hexagonal aluminium nitride [P-6m2] by AM05 (remark: doubtful: it includes the strain energy of another functional's geometry) => relative energy vs. the wurtzite polymorph 757.5 meV/atom
trigonal Co9Cu5 [P3m1], -2.4% biaxial strain in (0001), no Poisson relaxation by DFT-PBEsol => average nearest-neighbor distance 2.400 Å, minimum distance from Cu to its nearest neighbors 2.407 Å, first-shell Cu bond distance (max.) 2.513 Å
WCr2B3 [C2/m] by DFT-PBE => density of states within about 0.4 eV of the Fermi energy 0.616 states/eV per atom
BiScSeTe2, two-dimensional structure, uniaxial strain of +1.2% parallel to the shortest primitive vector by HSEsol => EA 4.53 eV
tetragonal copper(I) gallium oxide [P4mm] by optB88-vdW (remark: doubtful: it includes the strain energy of another functional's geometry) => E_form -0.88 eV atom⁻¹
orthorhombic Pt2NiGe2 [Amm2], external pressure of 5 GPa by DFT-PBE => lattice parameter a 7.512 Å, b-axis length 3.393 Å, unit cell dimension c 11.84 Å, ρ 13.08 g/cc, average nearest-neighbor distance 2.477 Å, minimum distance from Ge to its nearest neighbors 2.432 Å
gallium monosulfide, two-dimensional structure by DFT-PBEsol => EA 3.84 eV
orthorhombic MnFePtPd [Cmmm] by DFT-PBEsol => DOS spin polarization near E_F -45.10 %, maximum spin magnetic moment on a single atom 3.490 Bohr magnetons
rhombohedral MgGeTi2O6 [R3] by SevenNet-l3i5 (machine-learned potential) (remark: without LO-TO splitting) => highest Γ-point phonon frequency 618 cm⁻¹
cubic Cs2KYCl6 [Fm-3m] by DFT (LDA) => computed electronic band gap 4.87 eV
tetragonal lutetium nickel borocarbide [I4/mmm], (001) in-plane biaxial strain of +1.5% by DFT-PBEsol => lattice parameter a 3.483 Å, unit cell dimension c 10.32 Å, ρ 8.653 g/cc, average nearest-neighbor distance 1.840 Å, minimum distance from Ni to its nearest neighbors 2.053 Å, first-shell Ni bond distance (max.) 2.053 Å; vs lab value: unstrained LuNi2B2C (I4/mmm): a = 3.462 Å (298 K)
MgCdGe2O6 [Pmn21] by PET-OMAD-S (machine-learned potential) => volume 9.8 Å³/atom
rhombohedral GeSe [R3m] by DFT (LDA) => elastic constant C33 66.33 GPa, elastic constant C44 48.10 GPa, VRH Poisson's ratio 0.221, longitudinal sound velocity v_l (polycrystalline) 4.237 km/s, speed of sound (shear waves, polycrystal) 2.535 km/s, Debye temperature from elastic wave velocities 300.8 K
InGa2AlP4 [P-4m2], +3% uniaxial strain along [001] by DFT-PBEsol => low-frequency dielectric constant 12.9
tetragonal Pb2CGe [P-4m2] by DFT-PBEsol => elastic constant C13 49.93 GPa, elastic constant C33 63.68 GPa, elastic constant C44 20.07 GPa, VRH Poisson's ratio 0.393, longitudinal sound velocity v_l (polycrystalline) 2.974 km/s, speed of sound (shear waves, polycrystal) 1.248 km/s
WC-type molybdenum monophosphide by DFT (LDA) => volume 13.9 Å³/atom; vs lab value: volume 14.35 Å³/atom (diffraction)
Ga3PAs2 [I-4m2] by SevenNet-l3i5 (machine-learned potential) => volume 22.6 Å³/atom
trigonal CdHg5Te6 [P31m] by LAK => computed electronic band gap 0.00 eV
rhombohedral ordered InP0.5As0.5 [R3m], (0001) in-plane biaxial strain of -1.2% by GFN1-xTB (tight binding) => E_strain 2.479 meV/atom, direction-averaged in-plane stress σ_ip (positive for tension) -1.223 GPa
hexagonal ordered Mo0.5W0.5Te2 [P-6m2] by rVV10 (remark: without LO-TO splitting) => highest Γ-point phonon frequency 271 cm⁻¹
hexagonal SrFe9Si5 [P63/mmc] by DFT-PBE => volume 13.9 Å³/atom
monoclinic InGa5N6 [Cm], +3% [100] uniaxial strain, lateral dimensions fixed by PBE0@PBE => computed electronic band gap 2.80 eV
γ-tin difluoride by PBE0@PBE => computed lowest direct band-gap energy E_dir 5.547 eV
monoclinic AgCuGeSe3 [Cm] by DFT-PBEsol => density of states within about 0.2 eV of the Fermi energy 0.170 states/eV per atom
monoclinic CdSn5S6 [Pm] by DFT-r2SCAN => reciprocal of the direction-averaged inverse hole effective mass 0.337 m_e
B2 W0.5Mo0.5 by DFT-PBEsol => volume 15.4 Å³/atom
rhombohedral ordered W0.4Mo0.6 [R-3m], external pressure of 2.5 GPa by AM05 => computed electronic band gap 0.00 eV
rhombohedral Hf4CN3 [R-3m] by PET-OMat-S (machine-learned potential) => volume 11.9 Å³/atom
tetragonal PtSn2 [I4/mmm], cell parameters taken from PtBi2 by DFT-PBE => density of states within about 0.2 eV of the Fermi energy 0.550 states/eV per atom, mean magnitude of the group velocity on the Fermi surface 7.650 10⁵ m/s
trigonal Co2NiSi6 [P-3m1] by DFT (LDA) => volume 12.4 Å³/atom
3R-gallium monoselenide, +2% biaxial strain in (0001), no Poisson relaxation by r2SCAN+D3(BJ) => electron effective mass m* 0.13 m_e; vs lab value: unstrained GaSe (hexagonal, P63/mmc): electron mass 0.5 m_e (in the basal plane)
trigonal ordered Sn0.5Si0.5C [P3m1], cell parameters taken from PbSiC2 by DFT-PBE => computed lowest direct band-gap energy E_dir 1.407 eV